Q: What does r2SCAN+D3(BJ) give for Cd2Sn3ZnO6 [Cm]?
A: The a-axis length is 14.26 Å, the lattice parameter b is 5.497 Å and the unit cell dimension c is 5.445 Å.

Q: What does r²SCAN give for substitutional Ge on the Al site in MoSi2-type AlAu$_{2}$ [I4/mmm] (1-in-16 replacement)?
A: The a-axis length is 3.359 Å, the unit cell dimension c is 8.773 Å, the avg. dopant–NN distance (14 neighbors) is 2.997 Å and the volume change per atom is 0.719 %.

Q: What does r²SCAN give for AgCuHgGeSe4 [I-4]?
A: The a-axis length is 5.925 Å and the unit cell dimension c is 11.31 Å.

Task: estimate the r²SCAN result for substitutional Co on the Cu site in rhombohedral CuMg$_{3}$Y$_{2}$ [R$\bar{3}$m] (1-in-4 replacement).
Answer: a-axis length 5.829 Å, unit cell dimension c 14.13 Å, avg. dopant–NN distance (6 neighbors) 2.871 Å and volume change per atom -0.590 %

Q: What does r²SCAN give for substitutional Au on the Rh site (site 2 of 2) in tetragonal AlRh$_{6}$V [P4/mmm] (1-in-24 replacement)?
A: The a-axis length is 5.369 Å, the unit cell dimension c is 3.785 Å, the avg. dopant–NN distance (12 neighbors) is 2.727 Å and the volume change per atom is 0.800 %.

Q: What does PBEsol give for orthorhombic aluminum(II) oxide [Immm]?
A: The a-axis length is 3.223 Å, the lattice parameter b is 3.741 Å, the unit cell dimension c is 8.321 Å, the theoretical density is 2.846 g/cm3, the mean nearest-neighbor separation is 1.893 Å and the Al–neighbour distance averaged over the 4 closest atoms is 1.926 Å.

Q: What does r²SCAN give for orthorhombic Cu$_{2}$GeS$_{2}$Te$_{2}$Zn [Fmm2]?
A: The a-axis length is 7.925 Å, the lattice parameter b is 8.093 Å and the unit cell dimension c is 11.30 Å.

Q: What does PBEsol give for tetragonal Cu$_{4}$MnPd$_{4}$ [I4/mmm]?
A: The a-axis length is 7.866 Å, the unit cell dimension c is 3.795 Å, the theoretical density is 10.39 g/cm3, the mean nearest-neighbor separation is 2.562 Å and the Cu–neighbour distance averaged over the 12 closest atoms is 2.629 Å.

Q: What does r²SCAN give for trigonal BaS$_{3}$Y$_{2}$ [P$\bar{3}$m1]?
A: The a-axis length is 4.032 Å and the unit cell dimension c is 10.31 Å.

Q: What does HSE06 give for monoclinic BrHK$_{2}$O [P2$_{1}$/m]?
A: The a-axis length is 6.819 Å, the lattice parameter b is 4.263 Å, the unit cell dimension c is 8.546 Å, the theoretical density is 2.463 g/cm3, the mean nearest-neighbor separation is 2.069 Å and the cell angle beta (conventional cell) is 108.1 deg.
Measurements on BrHK2O (P21/m) find a = 6.724, b = 4.272, c = 8.442 Å (single crystal, single-crystal X-ray diffraction, on the paper's own axes).

Q: What does r²SCAN give for substitutional F on the S site (next to 2 Hf and 1 Zr) in a sheet of ordered Hf$_{0.5}$Zr$_{0.5}$SSe (1-in-12 replacement)?
A: The a-axis length is 3.702 Å, the lattice parameter b is 12.86 Å, the distance between the outermost atomic planes is 3.185 Å, the avg. dopant–NN distance (3 neighbors) is 2.369 Å and the areal strain based on area per atom is -1.270 %.

Q: What does r2SCAN+D3(BJ) give for orthorhombic ordered SnSe$_{1.5}$Te$_{0.5}$ [Pmn2$_{1}$]?
A: The a-axis length is 3.913 Å, the lattice parameter b is 6.742 Å, the unit cell dimension c is 12.66 Å, the theoretical density is 5.984 g/cm3, the mean nearest-neighbor separation is 2.749 Å and the average layer-to-layer distance is 6.331 Å.

Q: What does r²SCAN give for D022 NbPd$_{3}$ [I4/mmm]?
A: The a-axis length is 3.901 Å and the unit cell dimension c is 8.025 Å.
Experiment gives it a = 3.895, c = 7.913 Å (diffraction).

Q: What does r²SCAN give for tetragonal AgCu$_{9}$ [P4/m]?
A: The a-axis length is 5.777 Å, the unit cell dimension c is 3.609 Å, the theoretical density is 9.371 g/cm3, the mean nearest-neighbor separation is 2.508 Å and the smallest interatomic separation is 2.492 Å.

Task: estimate the r²SCAN result for Cd substituting for In in Mg6RhIn2 [P31m] (1 in 12).
Answer: a-axis length 8.132 Å, unit cell dimension c 3.244 Å, avg. dopant–NN distance (11 neighbors) 3.088 Å and volume change per atom -0.273 %

Q: What does r²SCAN give for Li substituting for Cu in Ag5Cu [P-3m1] (1 in 4)?
A: The a-axis length is 2.882 Å, the unit cell dimension c is 13.75 Å, the avg. dopant–NN distance (12 neighbors) is 2.791 Å and the volume change per atom is 0.579 %.

Task: estimate the r²SCAN result for substitutional Cd on the In site (4-fold site) in rhombohedral ordered Mg$_{0.5}$Zn$_{0.5}$In$_{2}$O$_{4}$ [R3m] (x_Cd = 25%).
Answer: a-axis length 6.388 Å, unit cell dimension c 15.22 Å, avg. dopant–NN distance (4 neighbors) 2.146 Å and volume change per atom 1.559 %

Q: What does r²SCAN give for substitutional Hg on the Sb site in orthorhombic chromium antimony triselenide [Pnma] (1-in-8 replacement)?
A: The a-axis length is 9.266 Å, the lattice parameter b is 3.820 Å, the unit cell dimension c is 13.68 Å, the avg. dopant–NN distance (6 neighbors) is 2.993 Å and the volume change per atom is -0.145 %.

Task: estimate the r²SCAN result for monoclinic AsBiTe$_{2}$Y$_{4}$ [P2/m].
Answer: a-axis length 7.524 Å, lattice parameter b 4.306 Å and unit cell dimension c 7.531 Å

Task: estimate the HSE06 result for monoclinic CaHfO$_{5}$Si [C2/c].
Answer: a-axis length 6.779 Å, lattice parameter b 8.895 Å and unit cell dimension c 7.399 Å

Q: What does r²SCAN give for substitutional Ta on the Hf site in orthorhombic BiCuHfS$_{4}$ [Imma] (1-in-4 replacement)?
A: The a-axis length is 7.384 Å, the lattice parameter b is 7.616 Å, the unit cell dimension c is 10.86 Å, the avg. dopant–NN distance (6 neighbors) is 2.506 Å and the volume change per atom is -1.526 %.

Q: What does r²SCAN give for substitutional As on the Ge site (next to 2 Ge and 2 Si) in monoclinic Ge$_{4}$Si$_{5}$Sn$_{3}$ [Pm] (1-in-8 replacement)?
A: The a-axis length is 7.172 Å, the lattice parameter b is 4.107 Å, the unit cell dimension c is 10.00 Å, the avg. dopant–NN distance (4 neighbors) is 2.544 Å and the volume change per atom is 0.512 %.

Q: What does HSE06 give for rhombohedral Cs$_{3}$F$_{3}$O$_{3}$Te [R3]?
A: The a-axis length is 6.774 Å and the unit cell dimension c is 16.63 Å.

Task: estimate the PBEsol result for a (11$\bar{2}$0) surface slab of LaNiSi$_{2}$ (slab thickness of about 8 Å, surface indexed in the ordered cell).
Answer: a-axis length 5.834 Å, lattice parameter b 6.767 Å, mean nearest-neighbor separation 2.478 Å and distance between the outermost atomic planes 5.943 Å